DFT results

* 2H-NaTaS2: DFT-r2SCAN shear modulus 58 GPa, Young's modulus 143 GPa
* AgCuIn2S4 (R3m): DFT-r2SCAN shear modulus 19 GPa, Young's modulus 53 GPa
* AgBS2 (I-42d): DFT-HSE06 computed band-gap energy 3.01 eV
* NbW3C3N (Pmm2): phonons alone in r²SCAN, at 300 K electron MFP at room temperature 24.1 nm
* 4H-InN (P63mc): DFT-r2SCAN V/N 15.6 Å³ per atom
* Sr4Ta3VO12 (R-3): r²SCAN, for the best-conducting or the mean polarisation (remark: above a zero of ε1 at 0.71 eV that is too damped to count) lowest plasmon energy for the most conductive or the average polarisation 1.85 eV
* Ga4Ge2As4H5BrCl4 (P3m1), gap: HSE06, wavelength: 589, thickness: 500: an independent-particle absorption spectrum with spin-orbit coupling (r²SCAN, with HSE06's shift) computed SOC-included offset of the absorption edge above Eg 0.19 eV, refractive index at 589 nm including spin-orbit coupling 2.64, double refraction at a wavelength of 589 nm with spin-orbit effects included 0.705
* CrVO4 (Pmn21), gap: HSE06, wavelength: 193, thickness: 500: r²SCAN+U computed Kane energy EP of the lowest direct interband transition 0.00 eV
* Hf2BN (Cmcm): DFT-r2SCAN V/N 12.3 Å³ per atom
* delafossite CuInO2 (R-3m), temperature: 300, grain: 50: Boltzmann equation in r²SCAN+U Tr(κph)/3 at room temperature from the phonon Boltzmann equation at the r2SCAN+U level 30.74 W/m-K, lattice thermal conductivity along the least conductive direction at room temperature (BTE, r2SCAN+U) 26.77 W/m-K, lattice thermal conductivity anisotropy κ_max/κ_min at room temperature (r2SCAN+U, BTE) 1.44, mean fractional linewidth ⟨Γ/ω⟩ at room temperature from the r2SCAN+U phonon Boltzmann equation 1.10 %, relative contribution of phonon coherences to the lattice thermal conductivity at room temperature (BTE, r2SCAN+U) 0.35 %, κl,avg at room temperature and grain size d = 50 nm from r²SCAN+U 10.6 W/m-K
* RbNbO3 (P4mm): DFT-r2SCAN V/N 16.2 Å³ per atom [lab value: RbNbO3 (P-1): volume 17.27 Å³/atom (diffraction)]
* SF4 (Fdd2), (151) surface: r²SCAN+rVV10 surface energy σ 0.09 J/m^2